SnMoSe4 (I-4)
functional: DFT (LDA)
volume per atom: 28 A^3/atom

graphite (C) (P63/mmc), +3% shear strain between [1-100] and [11-20]
functional: GFN1-xTB (tight binding)
elastic strain energy: 9.448 meV per atom
shear stress: 12.09 GPa

GaN2Sc (P3m1, no. 156), ε_biax = +2% in the (0001) plane, all other strains zero
functional: DFT-r2SCAN
remark: doubtful
directionally averaged hole effective mass (harmonic mean): 1.565 m0

antifluorite rubidium selenide (Fm-3m, no. 225)
functional: MS2
volume per atom: 43 A^3/atom
experiment: volume 42.97 Å³/atom (diffraction)

barium nitride hydride (R-3m, no. 166)
functional: PET-OMat-S (machine-learned potential)
volume per atom: 25 A^3/atom
experiment: volume 23.97 Å³/atom (293 K, diffraction)

C2HfSi (P-4m2, no. 115), -2% biaxial strain parallel to (001)
functional: DFT-PBEsol
volume per atom: 13 A^3/atom

cubic rubidium sulfide, uniaxially strained by +2.25% along [001], zero transverse strain
functional: DFT-PBEsol
elastic strain energy: 0.718 meV per atom
uniaxial stress (tension positive): 0.699 GPa

AgZr2 (I4/mmm, no. 139), -0.75% biaxial strain parallel to (001)
functional: DFT-PBEsol
length of lattice vector a: 3.193 angstrom
length of lattice vector c: 12.06 angstrom
calculated density: 7.840 g/cm3
⟨dNN⟩: 2.990 angstrom
distance from silver to the closest atom in its first coordination shell: 2.990 angstrom
longest Ag–neighbour distance in the first coordination sphere: 3.193 angstrom
experiment: unstrained AgZr2 (C11b, I4/mmm): a = 3.253 Å

PbF2 (Fm-3m)
functional: PET-OMAD-S (machine-learned potential)
volume per atom: 17 A^3/atom
experiment: volume 17.46 Å³/atom (diffraction)

rock-salt strontium telluride (Fm-3m, no. 225), uniaxially strained by -3% along [001], zero transverse strain
functional: HSE06@PBE
theoretical energy band gap: 2.3 eV
experiment: unstrained SrTe (Fm-3m): smallest direct gap 3.6 eV (optical spectroscopy)

rock-salt barium selenide
functional: GW (G0W0@PBE)
theoretical energy band gap: 3.1 eV
experiment: band gap 3.58 eV

BaHgO2 (R-3m)
functional: DFT-r2SCAN
volume per atom: 24 A^3/atom
experiment: BaHgO2 (P6322): volume 20.59 Å³/atom (diffraction)

GaInP2 (P3m1)
functional: DFT (LDA)
enthalpy of formation: -0.3 eV/atom

BInPSb (P3m1, no. 156)
functional: DFT (LDA)
remark: without LO-TO splitting
top zone-centre optical mode: 675 1/cm

GaLi2Pd (F-43m, no. 216)
functional: DFT-r2SCAN
volume per atom: 14 A^3/atom

hexagonal niobium diboride, +1% biaxial strain parallel to (11-20)
functional: DFT-r2SCAN
lowest q = 0 optical phonon frequency ν_opt (minus sign if imaginary): 401.2 1/cm
λ: 0.851
electron mean free path at 300 K: 6.065 nm
experiment: unstrained NbB2 (P6/mmm): electron–phonon coupling constant 0.36 (polycrystal, by McMillan's formula, McMillan formula from calorimetric Tc and Debye temperature)